| Formula | Space group | Case | expt. | Theory | Remark | ΔHf [eV atom⁻¹] |
|---|---|---|---|---|---|---|
| Y₃Co₂Zn | P4/mmm | - | - | DFT-r2SCAN | doubtful: it includes the strain energy of another functional's geometry | -0.21 |
| Mg₃CdZnS₃Se₂ | Cm | - | - | PET-OMAD-S (machine-learned potential) | - | -1.06 |
| Ti4TaFe5 | P4/mmm | - | - | DFT-PBEsol | - | -0.41 |
| ceria (CeO2) | Fm-3m | - | formation enthalpy -1083 kJ/mol, or -3.742 eV/atom (298.15 K) | SevenNet-l3i5+D3(BJ) (machine-learned potential) | - | -3.50 |
| Ca₂Pd₂In | C2/c | - | - | r2SCAN+SOC | doubtful: it includes the strain energy of another functional's geometry | -0.77 |
| VNi₆Si | P4/mmm | - | - | DFT (LDA) | - | -0.39 |
| MoRuAl | I4mm | - | - | BEEF-vdW | doubtful: it includes the strain energy of another functional's geometry | -0.37 |
| NaScGe₂O₆ | C2/c | - | - | DFT (LDA) | doubtful: it includes the strain energy of another functional's geometry | -2.47 |
| LiRuO3 | P21/m | - | - | DFT-r2SCAN | - | -1.35 |
| Ca₂CuO₂Cl₂ | I4/mmm | - | - | DFT-PBEsol | - | -2.13 |
| In₂Te₃ | P1 | ultrathin sheet, 1 layer | - | rVV10 | - | -0.15 |
| MgHgZnCdS₄ | Pm | - | - | DFT-r2SCAN | - | -0.89 |
| NaB6C | Amm2 | - | - | DFT-PBEsol | - | -0.06 |
| HfSiO₄ | I4₁md | - | HfSiO4 (I41/amd): formation enthalpy -2050 kJ/mol (powder, 298 K, drop solution calorimetry) | DFT-r2SCAN | - | -3.23 |
| Li₂AlGaSeTe₃ | P1 | - | - | AM05 | - | -0.70 |
| half-Heusler HfRhAs | - | - | - | GAM | - | -0.47 |
| TaMoS₂Se₂ | P2/m | ultrathin sheet, 1 layer | - | HSE06+D3(BJ) | doubtful: it includes the strain energy of another functional's geometry | -0.82 |
| H2MgHgO2F2 | Pm | - | - | DFT-PBEsol | - | -1.76 |
| Cd₆S₅Se | Cm | - | - | DFT-r2SCAN | - | -0.79 |
| LaAgCuGe₂ | I-4m2 | - | - | r2SCAN+D3(BJ)-ATM+SOC | doubtful: it includes the strain energy of another functional's geometry | -0.53 |
| K₃AgF₄ | P6₃/mmc | - | - | PET-MAD-S 1.6 (machine-learned potential) | - | -2.46 |
| Mg4TeS3 | Cm | - | - | LAK | - | -1.46 |
| Pt₆Zn₂PbSb₃ | Pm | - | - | DFT-HSE06 | - | -0.53 |
| Ba4Zn2Bi3Sb | Cm | - | - | vdW-DF-cx | doubtful: it includes the strain energy of another functional's geometry | -0.81 |
| Hf₄RhCu | P4/mmm | - | - | DFT-HSE06 | doubtful: it includes the strain energy of another functional's geometry | -0.42 |
| Ni4Zn | I4/m | - | - | DFT-HSE06 | doubtful: it includes the strain energy of another functional's geometry | -0.10 |
| LaPrAg2O5 | Cm | - | - | SevenNet-0 (machine-learned potential) | - | -1.91 |
| SnGe₈C | R3m | - | - | DFT-PBEsol | - | 0.32 |
| LaSc₂Rh₉ | C2/m | - | - | DFT-r2SCAN | doubtful: it includes the strain energy of another functional's geometry | -0.56 |
| InSbSeTe₂ | R-3m | - | - | rev-vdW-DF2 | - | -0.25 |
| BeLa₃LuS₇ | P6₃ | - | - | DFT-HSE06 | doubtful: it includes the strain energy of another functional's geometry | -2.09 |
| ordered Cd₀.₈Zn₀.₂O | R3m | - | - | DFT-r2SCAN | - | -1.22 |